compound; space group; case; method; remark; result; experiment
CaZn3O4; R3m; -1.2% uniaxial strain along [11-20]; DFT-PBEsol; -; electron effective mass m* 0.21 m_0; -
Pr2SnPb2; P4/mbm; -; PET-OMat-S (machine-learned potential); -; average volume per atom 31.5 A^3/atom; -
Cr5Te8; C2/m; -; DFT-PBEsol; -; net spin moment 0.64 μB/atom; CrTe1.6 (alloy, C2/m): saturation moment per atom = 0.9231 μB (saturation magnetization)
Cd5S2Se2Te; I-4m2; -; Stillinger-Weber (force field); -; average volume per atom 27.6 A^3/atom; -
Al2B4N5P; P3m1; -; r2SCAN+D3(BJ); -; calculated band-gap energy 0.85 eV; -
SrCaZr2O6; Cmmm; -; SevenNet-0+D3(BJ) (machine-learned potential); without LO-TO splitting; highest-frequency Γ mode without LO–TO splitting 762 cm-1; -
Mg2PdZn; P4/mmm; -; PET-OMat-S (machine-learned potential); -; lowest optical-branch frequency at the BZ center (negative for an imaginary mode) 97.65 cm-1; -
CdHgBe2S4; P3m1; -1.5% uniaxial strain along [0001]; HSE06@PBE; -; calculated direct band gap 2.060 eV; -
FeCo2S4; C2/m; -; DFT-PBE; -; "mass per unit volume 5.113 g/cm^3; average nearest-neighbour interatomic distance 2.244 Å; unit-cell parameter a 11.64 Å; lattice parameter b 3.301 Å; length of lattice vector c 5.853 Å; β angle of the conventional unit cell 119.3 °"; -
InGa3N2AsP; Cm; -; MACE-MPA-0 (machine-learned potential); -; formation energy from the elements -0.16 eV/atom; -
Ga3AlSb4; Cc; -; revPBE; doubtful: it includes the strain energy of another functional's geometry; energy measured from that of the Cm ordering with an unlike-pair fraction of 42% 0.046 meV/atom; -
HTT La2NiO4; -; -; DFT-PBE; -; net spin moment 0.09 μB/atom; -
Co4GeBi; P-6m2; -; DFT-PBE; doubtful; net spin moment 0.41 μB/atom; -
Cd2HgZnS4; P3m1; +1.6% biaxial strain in the (0001) plane, other dimensions held; Stillinger-Weber (force field); -; "E_strained − E_unstrained 6.329 meV/atom; mean in-plane normal stress in the tension-positive convention 2.625 GPa"; -
BaTiO3; C2221; -; DFT-PBE; -; longest O–neighbour distance in the first coordination sphere 2.004 Å; -
B2AlAs3; Imm2; -; SevenNet-l3i5 (machine-learned potential); -; Debye temperature from elastic constants 399.7 K; -
CrTiZrN3; Imm2; -1% biaxial strain in the (001) plane; DFT-PBE; -; "longest Cr–neighbour distance in the first coordination sphere 2.187 Å; (001) out-of-plane strain 0.749 %"; -
MgZnO2; Pmc21; +2% uniaxial strain along [100]; PET-OMat-S+D3(BJ) (machine-learned potential); -; "E_strained − E_unstrained 1.652 meV/atom; uniaxial stress (+ tensile, − compressive) 2.205 GPa"; -
Al5P4As; I-4; -1.2% uniaxial strain along [001]; PBE+D3(BJ); -; "E_strained − E_unstrained 0.753 meV/atom; uniaxial stress (+ tensile, − compressive) -0.950 GPa"; -
anatase TiO2; I41/amd; -; DFT-PBEsol; -; electron effective mass m* 0.56 m_0; electron mass = 1 m_e (anatase, smallest effective mass, slightly oxygen-deficient)
Hf3N4; Fd-3m; -; DFT-PBEsol; -; "unit-cell parameter a 8.990 Å; mass per unit volume 10.82 g/cm^3; average nearest-neighbour interatomic distance 2.099 Å"; Hf3N4 (cubic (c-Hf3N4), I-43d): density = 13.06 g/cm³
CdMnZnS3; Imm2; -; PET-OMat-S (machine-learned potential); not the ground state; average volume per atom 22.7 A^3/atom; -
Re4As6S3; R3m; +1% uniaxial strain along [11-20]; DFT-PBEsol; -; "E_strained − E_unstrained 0.830 meV/atom; uniaxial stress (+ tensile, − compressive) 1.552 GPa"; -
MoReS4; -; sheet; DFT (LDA); -; vacuum work function 4.74 eV; -